DFT results

formula; space group; case; method; remark; mean atomic volume [Å³/atom]; expt.
ordered CdS0.2Te0.8; No. 160; uniaxial strain ε = +1.6% along [1-100]; r²SCAN; -; 33.3; -
IrRh2; No. 139; -; GGA-PBEsol; -; 13.7; -
CdAgBi; No. 186; -; mBEEF; -; 25.4; -
trigonal BaSi2; No. 164; -0.75% (10-10) biaxial strain; r²SCAN; -; 25.3; unstrained BaSi2 (P-3m1): volume 25.20 Å³/atom (diffraction)
ScInS2; No. 166; -; PET-MAD-S 1.6+D3(BJ) (machine-learned potential); -; 22.4; -
ordered In1.5Ga1.5AsBi2; No. 25; -; PET-OMAD-S (machine-learned potential); -; 31.4; -
Cu2CdPbS2Te2; Fmm2; at 2 GPa; MACE-MPA-0 (machine-learned potential); -; 26.2; -
Ti3AuN; No. 221; -; PET-OMat-S (machine-learned potential); -; 14.2; -
HfPt2S5Se; No. 156; -; r²SCAN+D3(BJ); -; 20.1; -
MgCu2SiSeTe3; No. 8; +0.75% (001) biaxial strain; r²SCAN; -; 26.4; -
Ca2HgNBi; No. 123; -; GGA-PBEsol; -; 21.7; -
Mg3Zn2O5; C2/m; +0.75% biaxial strain in the (010) plane; HSE; -; 9.6; -
AlGeO3; P-31m; at 10 GPa; r²SCAN; -; 11.0; -
ordered In0.5Ga0.5BP2; No. 38; -; HSE; -; 16.7; -
Zr3Ti3Sn2P; No. 189; -; r²SCAN; -; 19.3; -
O; Cmcm; -; PET-OMat-S+D3(BJ) (machine-learned potential); doubtful: it relaxed to a cell whose proportions differ from the given one's by over 8%; 13.1; -
Si2GeSn; R3m; at 8 GPa; OFR2; -; 21.7; -
La4RuAu; No. 65; -; vdW-DF; -; 37.1; -
Sc3Ni2Zn; No. 123; -; r²SCAN; -; 16.5; -
ordered Zr0.5Ti0.5N; No. 164; -; r²SCAN-L; -; 10.9; -
ScInAl2N4; P-4m2; at 5 GPa; SevenNet-0 (machine-learned potential); -; 12.5; -
SrCa2Ga4; No. 71; +3.6% (001) biaxial strain; MS-PBEl; -; 28.3; -
ordered Ta0.5Nb0.5Mo; No. 123; -; rMS-RPBEl; -; 16.6; -
H3SBr; No. 160; uniaxial strain ε = +1.5% along [1-100]; r²SCAN+D3(BJ); doubtful: it relaxed to a cell whose proportions differ from the given one's by over 8%; 15.0; -
LaBr3; No. 63; -; vdW-DF3-opt2; -; 30.5; LaBr3 (P63/m): volume 30.98 Å³/atom (diffraction)
B3GaN4; P3m1; -; GGA-PBEsol; -; 7.1; -
Cs2K2OI2; No. 139; -; DFT-LDA; -; 36.5; -
LuBiO4; C2/c; -; GGA-PBEsol; -; 12.6; -
La2GeMoO8; No. 82; -; vdW-DF-cx; -; 13.6; -
Sb2S3; No. 14; -1.6% (010) biaxial strain; r²SCAN+D3(BJ); -; 25.5; unstrained Sb2S3 (Pnma): volume 24.16 Å³/atom (diffraction)
Nb5Zn; No. 65; -; HSE; -; 17.3; -
Li2CdSnS3Se; No. 8; -; vdW-DF3-opt1; -; 22.9; -